{"compound": "KGe₂N₃", "space_group": "Cmc2₁, no. 36", "method": "r²SCAN+rVV10", "theoretical band gap [eV]": 2.4}
{"compound": "Sr3Ta2O8", "space_group": "I41/a", "method": "r2SCAN", "theoretical band gap [eV]": 4.6}
{"compound": "LaNi₂Ge₂", "space_group": "C2/c, no. 15", "method": "r2SCAN", "theoretical band gap [eV]": 0.0, "lab value": "LaNi2Ge2 (I4/mmm): band gap = 0 eV (a metal, no gap)"}
{"compound": "NaLi₂ErI₆", "space_group": "C2, no. 5", "method": "r²SCAN+rVV10", "remark": "4f levels left out", "theoretical band gap [eV]": 3.7}
{"compound": "In₂TiO₅ (indium titanate)", "space_group": "Pnma, no. 62", "method": "G0W0 with spin-orbit coupling", "theoretical band gap [eV]": 3.8}
{"compound": "MgCd2ZnSe4", "space_group": "I-42m", "method": "HSE06", "theoretical band gap [eV]": 2.2}
{"compound": "NaGe2N3", "space_group": "Cmc21", "method": "HSE06", "theoretical band gap [eV]": 4.0}
{"compound": "CaNdAl3O7", "space_group": "Cmm2", "method": "HSE06", "remark": "4f levels left out", "theoretical band gap [eV]": 6.0}
{"compound": "ZnGe(PO₄)₂", "space_group": "C2/m, no. 12", "method": "r²SCAN+rVV10", "theoretical band gap [eV]": 3.8}
{"compound": "BaHoAgSe₃", "space_group": "Cmcm, no. 63", "method": "HSE06", "remark": "4f levels left out", "theoretical band gap [eV]": 2.0}
{"compound": "InRhF₆", "space_group": "R3̄, no. 148", "method": "r²SCAN+U", "theoretical band gap [eV]": 2.2}
{"compound": "NaAgGa₂O₄", "space_group": "P3̄m1, no. 164", "method": "HSE06", "theoretical band gap [eV]": 2.8}
{"compound": "Sr2GeO4", "space_group": "P21/c", "method": "DD-RSH-CAM with spin-orbit coupling", "theoretical band gap [eV]": 7.4}
{"compound": "ordered Sr₀.₂₅Ca₀.₇₅O", "space_group": "C2/m, no. 12", "method": "HSE06", "theoretical band gap [eV]": 5.1}
{"compound": "GaVO₄ (gallium vanadate)", "space_group": "P2/c, no. 13", "method": "HSE06", "theoretical band gap [eV]": 2.8}
{"compound": "ordered Sn₀.₈₇₅Si₀.₁₂₅O₂", "space_group": "Immm, no. 71", "method": "HSE06", "theoretical band gap [eV]": 3.0}
{"compound": "orthorhombic dicalcium silicide", "space_group": "Pnma, no. 62", "method": "vdW-DF-cx", "theoretical band gap [eV]": 0.2, "lab value": "band gap = 0.9 eV (298 K)"}
{"compound": "Cu₂ZrSeS₂", "space_group": "C2/m, no. 12", "method": "DD-RSH-CAM with spin-orbit coupling", "theoretical band gap [eV]": 1.5}
{"compound": "Zn₂GaPN₄", "space_group": "I4̄, no. 82", "method": "HSE06", "theoretical band gap [eV]": 3.9}
{"compound": "InSnO₃", "space_group": "P3̄1m, no. 162", "method": "r2SCAN", "theoretical band gap [eV]": 1.8}
{"compound": "Ni₃Ga₇", "space_group": "Im3̄m, no. 229", "method": "r2SCAN", "theoretical band gap [eV]": 0.0}
{"compound": "YCrO₄F", "space_group": "P2₁/c, no. 14", "method": "r²SCAN+U", "theoretical band gap [eV]": 2.8}
{"compound": "Na2Y2O(BO3)2", "space_group": "P21/c", "method": "HSE06", "theoretical band gap [eV]": 6.2}
{"compound": "NaGaS2", "space_group": "I-42d", "method": "r2SCAN", "theoretical band gap [eV]": 3.3}
{"compound": "Ra₃Al₃N₅", "space_group": "C2/c, no. 15", "method": "HSE06", "theoretical band gap [eV]": 2.3}
{"compound": "LN-type zinc metastannate", "method": "DD-RSH-CAM with spin-orbit coupling", "theoretical band gap [eV]": 4.4, "lab value": "band gap = 3.4 eV"}
{"compound": "CuGaSeS", "space_group": "I212121", "method": "HSE06", "theoretical band gap [eV]": 1.8, "lab value": "CuGaSeS (I-42d): optical gap = 1.92 eV (temperature not clearly stated, probably 77 K, absorption)"}
{"compound": "KInSe₂", "space_group": "Fdd2, no. 43", "method": "HSE06+D3", "theoretical band gap [eV]": 2.5, "lab value": "KInSe2 (C2/c): band gap = 2.71 eV (film, UV/visible spectroscopy)"}
{"compound": "SrSc₂O₄ (strontium scandate)", "space_group": "Cmcm, no. 63", "method": "DD-r²SCANH with spin-orbit coupling", "theoretical band gap [eV]": 5.5}
{"compound": "Nb₁₃In₃", "space_group": "Fm3̄, no. 202", "method": "r2SCAN", "theoretical band gap [eV]": 0.0}
{"compound": "Mg₂Ru₃O₈", "space_group": "C2/m, no. 12", "method": "HSE06", "theoretical band gap [eV]": 1.1}
{"compound": "Li₇NbO₆", "space_group": "P1, no. 1", "method": "HSE06", "theoretical band gap [eV]": 5.4}